Simulation summary

ordered CsAuSe$_{0.5}$Te$_{0.25}$S$_{0.25}$ [Imm2, #44], in the Rb$_4$Au$_4$Se$_2$TeS lattice by HISS => calculated smallest direct gap 2.744 eV
TiZrSnSe$_6$ [R3, #146] by HISS+SOC => calculated smallest direct gap 1.229 eV
RbHgInF$_6$ [P312, #149] by HISS+SOC => calculated smallest direct gap 5.857 eV, shear modulus (Hill average) 10.07 GPa, Young's modulus (Hill average) 26.87 GPa, elastic constant C11 60.89 GPa, elastic constant C12 40.79 GPa, elastic constant C13 16.51 GPa
ordered Cd$_{0.25}$Hg$_{0.25}$Zn$_{0.5}$Te [Cm, #8] by DFT-HSE06 => calculated smallest direct gap 1.232 eV
BaCaZnBi$_2$ [Cmc2$_1$, #36], under biaxial strain of +1% in the (001) plane by DFT-HSE06 => calculated smallest direct gap 0.489 eV
anti-La2O3-type magnesium nitride by DFT-HSE06 => calculated smallest direct gap 2.833 eV [measured: Mg3N2 (Ia-3): band gap 2.8 eV]
Li$_2$CdPbO$_4$ [I-42m, #121] by r2SCANh => calculated smallest direct gap 1.986 eV
PbHg$_3$ZnS$_5$ [R3m, #160] by DFT-HSE06 => calculated smallest direct gap 0.947 eV, hole mass (harmonic mean over directions) 0.320 m_e